According to Tersoff (force field), SC16 gallium arsenide (-1.5% uniaxial strain parallel to [111]) has a cell volume per atom of 20.4 Å³ per atom. Measurements on unstrained GaAs (F-43m) find a volume of 22.59 Å³/atom (diffraction). According to MACE-MPA-0 (machine-learned potential), TiCo2Sn (space group P4/mmm) has a cell volume per atom of 14.2 Å³ per atom. When TiCo2Sn (Fm-3m) is measured, the volume is 13.96 Å³/atom (diffraction). At the DFT (LDA) level, Pd₃Cu₃Ga₂ (space group Pmmm) shows a cell volume per atom of 12.8 Å³ per atom. According to r2SCAN+rVV10, Hf4Ni4BiSb3 (space group Fmm2) has a cell volume per atom of 20.9 Å³ per atom. At the hybrid DFT (HSE06) level, MgCdSeTe (space group R3m) ((101̄0)-plane biaxial strain: +1%) shows a cell volume per atom of 31.1 Å³ per atom. At the DFT (PBEsol) level, In2AlN2As (space group P3m1) (+2% biaxial strain in the (0001) plane) shows a cell volume per atom of 17.8 Å³ per atom. According to DFT (r2SCAN), YHfTi₂N₄ (space group P2/m) has a cell volume per atom of 11.2 Å³ per atom. At the SOGGA level, In₄C₃ (space group R3̄m) shows a cell volume per atom of 16.5 Å³ per atom. At the hybrid DFT (HSE06) level, SnSc₂Se₂Te₂ (space group P1) shows a cell volume per atom of 28.3 Å³ per atom. At the DFT (r2SCAN) level, Ca₅B₃O₉F (space group Cm) shows a cell volume per atom of 12.7 Å³ per atom. In the lab, it shows a volume of 12.59 Å³/atom (diffraction). According to PET-OMat-S (machine-learned potential), AlMn (space group P4/mmm) (remark: not the ground state; doubtful: it relaxed to a cell whose proportions differ from the given one's by over 8%) has a cell volume per atom of 13.3 Å³ per atom. According to hybrid DFT (HSE06), Ti3Sn (space group Cmcm) has a cell volume per atom of 17.6 Å³ per atom.